First-principles data

- calcium niobium nitride (Ca2NbN3) (Cmc21, #36): hybrid DFT (HSE06) theoretical direct band gap 3.91 eV, theoretical SOC-corrected band gap 3.84 eV
- BiCuS2 (R-3m): r2SCAN+rVV10 theoretical direct band gap 1.66 eV, theoretical SOC-corrected band gap 0.54 eV [expt.: BiCuS2 (Pnma): band gap 1.65 eV (approximate value)]
- RaReH9 (P63/mmc): hybrid DFT (HSE06) theoretical direct band gap 5.31 eV, theoretical SOC-corrected band gap 5.03 eV, theoretical minimum direct band gap with spin-orbit coupling 5.03 eV
- AgBr2Cl (Cm): hybrid DFT (HSE06) theoretical direct band gap 1.86 eV, theoretical SOC-corrected band gap 1.70 eV
- sodium molybdenum fluoride (NaMoF4) (P21/c, #14): hybrid DFT (HSE06) theoretical direct band gap 4.05 eV
- orthorhombic bismuth titanate (Aea2, #41): hybrid DFT (HSE06) theoretical direct band gap 4.04 eV, theoretical SOC-corrected band gap 3.45 eV, theoretical minimum direct band gap with spin-orbit coupling 3.62 eV [expt.: band gap 3.33 eV (orthorhombic layered perovskite (Aurivillius), powder, UV-vis diffuse reflectance spectroscopy)]
- cobalt plutonium bromide (Co2PuBr8) (C2/m, #12): hybrid DFT (HSE06) theoretical direct band gap 1.17 eV
- Ho2Si4CN6 (P21/c, #14): hybrid DFT (HSE06) (remark: 4f levels left out) theoretical direct band gap 4.46 eV
- Ba3TeSe2 (P-3m1, #164): hybrid DFT (HSE06) theoretical direct band gap 2.74 eV, theoretical SOC-corrected band gap 2.16 eV, theoretical minimum direct band gap with spin-orbit coupling 2.57 eV
- thallium neptunium chloride (Tl3NpCl6) (P21/c, #14): hybrid DFT (HSE06) theoretical direct band gap 3.31 eV
- sodium rhenium oxide (Na3ReO5) (P3121, #152): hybrid DFT (HSE06) theoretical direct band gap 4.03 eV, theoretical SOC-corrected band gap 3.97 eV, theoretical minimum direct band gap with spin-orbit coupling 3.99 eV
- magnesium zinc telluride (MgZnTe2) (P3m1, #156): hybrid DFT (HSE06) theoretical direct band gap 2.29 eV, theoretical SOC-corrected band gap 1.99 eV, theoretical minimum direct band gap with spin-orbit coupling 1.99 eV
- InHS (C2/m, #12): hybrid DFT (HSE06) theoretical direct band gap 2.55 eV, theoretical SOC-corrected band gap 2.55 eV
- lutetium pyrogermanate (P41212, #92): GW (G₀W₀@r2SCAN) theoretical direct band gap 6.52 eV, quasi-particle pole strength at the valence band top 0.78, Z factor at the conduction band edge 0.84, theoretical SOC-corrected band gap 6.39 eV, theoretical minimum direct band gap with spin-orbit coupling 6.39 eV
- bismuth niobium oxide (Bi3NbO7) (C2221, #20): GW (G₀W₀@r2SCAN) theoretical direct band gap 3.28 eV, quasi-particle pole strength at the valence band top 0.76, Z factor at the conduction band edge 0.78, theoretical SOC-corrected band gap 3.06 eV, theoretical minimum direct band gap with spin-orbit coupling 3.14 eV
- Sr5Mn4O10(CO3) (Pm, #6): hybrid DFT (HSE06) theoretical direct band gap 3.35 eV
- strontium scandium selenide (SrSc2Se4) (Cmcm, #63): hybrid DFT (HSE06) theoretical direct band gap 1.85 eV, theoretical SOC-corrected band gap 1.26 eV
- Ca2Sb2S5 (P21/c, #14): hybrid DFT (HSE06) theoretical direct band gap 2.14 eV, theoretical SOC-corrected band gap 2.09 eV, theoretical minimum direct band gap with spin-orbit coupling 2.09 eV
- Rb2CrCl5·H2O (Pnma, #62): r2SCAN+U theoretical direct band gap 3.14 eV
- GaOF (Fddd): hybrid DFT (HSE06) theoretical direct band gap 4.32 eV, theoretical SOC-corrected band gap 4.32 eV
- lanthanum tin oxide (La2SnO5) (Pnma, #62): hybrid DFT (HSE06) theoretical direct band gap 4.43 eV, theoretical SOC-corrected band gap 4.43 eV, theoretical minimum direct band gap with spin-orbit coupling 4.43 eV
- Zn2Cr3O8 (P-1): r2SCAN+U theoretical direct band gap 0.59 eV
- C14H17NO (P-1, #2): hybrid DFT (HSE06) theoretical direct band gap 3.98 eV, theoretical SOC-corrected band gap 3.97 eV
- TlFe(SO4)2 (R-3, #148): hybrid DFT (HSE06) theoretical direct band gap 3.21 eV, theoretical SOC-corrected band gap 3.20 eV
- CaAg2O4 (I41/a): hybrid DFT (HSE06) theoretical direct band gap 2.61 eV, theoretical SOC-corrected band gap 2.48 eV
- RbMnAsCl6 (P312, #149): hybrid DFT (HSE06) theoretical direct band gap 4.48 eV
- Ba2RuO2Se2 (C2/m, #12): hybrid DFT (HSE06) theoretical direct band gap 2.01 eV
- rubidium promethium fluoride (Rb3PmF6) (P21/c, #14): hybrid DFT (HSE06) (remark: 4f levels left out) theoretical direct band gap 8.30 eV
- cesium gallium hydride (Cs8Ga5H15) (Fd-3, #203): hybrid DFT (HSE06) theoretical direct band gap 3.44 eV, theoretical SOC-corrected band gap 3.41 eV
- strontium metaborate (Cccm, #66): hybrid DFT (HSE06) theoretical direct band gap 6.82 eV, theoretical SOC-corrected band gap 6.82 eV
- gadolinium magnesium manganese hydride (GdMg2MnH8) (P-3m1, #164): DFT (r2SCAN) theoretical direct band gap 1.34 eV
- NH4VBr3 (P63, #173): hybrid DFT (HSE06) theoretical direct band gap 4.14 eV